Calculated properties

PBEsol predicts that clinopyroxene-type lithium metavanadate has an average volume per atom of 12 A^3/atom.
PET-OMat-S (machine-learned potential) gives Ba2Hg3As2O2 (space group #139) an average volume per atom of 23 A^3/atom.
PBE predicts that Ti3CN2 (space group Immm) (-1.6% biaxial strain in the (001) plane) has an average volume per atom of 10 A^3/atom.
Measurements on unstrained Ca3NAs (Pnma) find a volume of 21.45 Å³/atom (diffraction). PET-MAD-S 1.6 (machine-learned potential) gives Ca3NAs (space group #62) ((010) biaxial strain, ε = +1%) an average volume per atom of 22 A^3/atom.